DFT results

hcp Ni (P63/mmc), no spin / revTPSS / calculated band gap 0.00 eV [observed: Ni (phase not stated): band gap 0 eV (a metal, no gap)]
Ag3Cu3Sn2 (P-6m2), -1.2% uniaxial strain along [1-100] / r2SCAN / calculated band gap 0.00 eV
MgZnO$_{2}$ (P3m1), -0.5% biaxial strain in the (0001) plane / mBJ / calculated band gap 3.32 eV [observed: Mg0.5Zn0.5O (alloy): band gap 4.5 eV (film, metastable solid solution)]
L12 Pd$_{3}$Au, -1% biaxial strain in the (110) plane / RPBE / calculated band gap 0.00 eV
willemite-II Si$_{3}$N$_{4}$ (I$\bar{4}$3d) / BLYP / calculated band gap 4.07 eV [observed: Si3N4 (amorphous): band gap 5.0 eV (298 K)]
InGaPAs (P3m1) / LDA / calculated band gap 0.00 eV
Mg$_{2}$Zn$_{2}$STe$_{3}$ (Pm) / PBEsol / calculated band gap 0.52 eV
SnSi$_{6}$Ge$_{7}$ (C2), -0.5% biaxial strain in the (100) plane / HSE06@PBE / calculated band gap 1.01 eV
CdZnTe$_{2}$ (P3m1) / HSEsol / calculated band gap 1.54 eV
In3GaTe2Se2 (P3m1) / B3LYP (remark: doubtful: the step to a band edge, which was taken from another method's bands, may not hold here) / calculated band gap 0.88 eV
PtPdSi2 (Pmn21), +0.8% biaxial strain in the (100) plane / PBE / calculated band gap 0.00 eV
CsKAgBiBr$_{6}$ (F$\bar{4}$3m), +1.5% biaxial strain in the (110) plane / PBEsol / calculated band gap 1.05 eV
2H-ZnS, -3.6% uniaxial strain along [11-20] / HSE06@PBE / calculated band gap 3.32 eV [observed: unstrained ZnS (2H, P63mc): band gap 3.91 eV (2 K, gap at Gamma)]
SnGe4Si (P3m1), -2.25% biaxial strain in the (11-20) plane / PBE0 / calculated band gap 0.00 eV
Sr$_{2}$SnTiO$_{6}$ (Fm$\bar{3}$m) / HSE06 / calculated band gap 4.89 eV
Zn$_{6}$S$_{2}$Se$_{3}$Te (P3m1), +4.5% shear strain between [0001] and [1-100] / revPBE+D3(BJ) / calculated band gap 0.43 eV
HfSnO$_{4}$ (P$\bar{4}$m2) / GW (G₀W₀@PBE) / calculated band gap 2.83 eV
InBN$_{2}$ (P3m1) / SCAN (remark: doubtful: so small a gap may close between the k-points) / calculated band gap 0.07 eV
GaAlN$_{2}$ (P3m1), P3m1 order with 17% unlike pairs / PBE+D4 / calculated band gap 2.46 eV
AgHF$_{2}$ (R$\bar{3}$m), at 8 GPa / PW91 / calculated band gap 1.55 eV
fluorite CdF2 (Fm-3m) / GLLB-SC / calculated band gap 6.21 eV [observed: band gap 8.0 eV (approximate value)]
zinc-blende MgS / GW (G₀W₀@PBE) / calculated band gap 5.01 eV
MoW3S6Se2 (Cm), +1.6% uniaxial strain along [001] / r2SCAN / calculated band gap 0.89 eV
cubic Cs$_{2}$AgSbCl$_{6}$ / HSE06@PBE / calculated band gap 2.15 eV
CdPb4S5 (P-6m2) / PBE / calculated band gap 0.19 eV
YScGa$_{4}$N$_{6}$ (Cm), +0.8% biaxial strain in the (100) plane / B3LYP / calculated band gap 4.25 eV
InGaSe2, sheet, -1.6% uniaxial strain in its plane, at right angles to a shortest lattice vector / HSE06+D3(BJ) (remark: doubtful: the step to a band edge, which was taken from another method's bands, may not hold here) / calculated band gap 2.37 eV
hexagonal CsMgCl$_{3}$, -1.5% biaxial strain in the (0001) plane / PBE / calculated band gap 5.20 eV [observed: unstrained CsMgCl3 (P63/mmc): band gap 8.5 eV]
InGa$_{2}$N$_{3}$ (P3m1) / HSE06 / calculated band gap 1.42 eV
Ge3Si5 (P3m1), -0.5% biaxial strain in the (0001) plane / HSE06 / calculated band gap 0.98 eV
Sr$_{2}$PdO$_{3}$ (Immm), +0.75% biaxial strain in the (100) plane / HSE06@PBE / calculated band gap 1.86 eV
MgCdZnO$_{3}$ (P3m1) / GLLB-SC / calculated band gap 2.55 eV